Computed values

Q: What does LDA give for C3 Cl1 N1 in #11 (under an applied pressure of 3 GPa)?
A: The theoretical smallest direct gap is 3.415 eV.

Q: What does LDA give for Na3 Nb2 S11 in #15?
A: The hole mass (harmonic mean over directions) is 1.693 m_e.

Task: estimate the PET-MAD-S 1.6 (machine-learned potential) result for silver arsenate (Ag<sub>3</sub>AsO<sub>4</sub>) in #218 ((001)-plane biaxial strain: -3%).
Answer: volume 14.3 Å³/atom
As measured, unstrained Ag3AsO4 (P-43n) has a volume of 14.31 Å³/atom (diffraction).

Task: estimate the HSEsol result for Co1 Cu1 Ti1 Zn1 in #216.
Answer: lowest optical phonon at the zone centre (negative if imaginary) 182.4 cm⁻¹

Q: What does r²SCAN give for Ga2 In1 La6 in #189?
A: The formation energy is -0.49 eV/atom.

Task: estimate the SevenNet-l3i5 (machine-learned potential) result for Ag1 Cu4 Ta1 in #216 (fixed TaRhCu<sub>4</sub> cell).
Answer: longitudinal speed of sound in a polycrystal 5.180 km/s, transverse speed of sound in a polycrystal 2.255 km/s and elastic Debye temperature 324.4 K

Q: What does TPSS give for Ga6 Mn1 Zn6 in #12?
A: The density of states within about 0.4 eV of the Fermi level is 0.415 states/eV per atom, the spin polarisation near the Fermi level is -24.31 % and the largest spin moment on one atom is 2.763 μB.

Q: What does HSE06 give for Br1 I1 K2 O8 in #119?
A: The theoretical smallest direct gap is 4.616 eV.

Q: What does PBEsol give for lanthanum manganite (LaMnO<sub>3</sub>) in #12 (remark: not the ground state)?
A: The net magnetic moment is 0.00 μB/atom.

Q: What does r²SCAN give for Ga1 In4 Sb6 Sc1 in #25?
A: The formation energy is -0.29 eV/atom.

Q: What does r²SCAN give for Mo4 Ti1 in #12 ((010)-plane biaxial strain: +3%)?
A: The longest distance from Ti to its first shell of neighbours is 2.859 Å and the strain normal to the (010) plane is -2.821 %.

Task: estimate the PBEsol result for Mn3Ni2IrSi6 in C2/m (remark: without LO-TO splitting).
Answer: highest zone-center phonon frequency 393 cm-1

Task: estimate the PBEsol result for Ca3Ag2In in P4/mmm (remark: doubtful).
Answer: density of states within about 0.2 eV of the Fermi level 0.675 states/eV per atom, shear modulus (Hill average) 21.51 GPa, elastic constant C11 59.88 GPa, elastic constant C12 28.52 GPa, Poisson's ratio (Hill average) 0.277 and longitudinal speed of sound in a polycrystal 3.752 km/s

Task: estimate the MACE-MPA-0 (machine-learned potential) result for Bi1 La1 Mg2 O6 in #146.
Answer: lowest optical phonon at the zone centre (negative if imaginary) 112.6 cm⁻¹

Task: estimate the BEEF-vdW result for C3 Ge3 Si4 Sn2 in #25 ((010)-plane biaxial strain: +2%) (remark: doubtful: the gap is so narrow that the bands may be crossed or inverted).
Answer: theoretical smallest direct gap 0.119 eV

Q: What does PBEsol give for Ce2MnIr2 in C2/m?
A: The density of states within about 0.4 eV of the Fermi level is 2.623 states/eV per atom and the largest spin moment on one atom is 3.106 μB.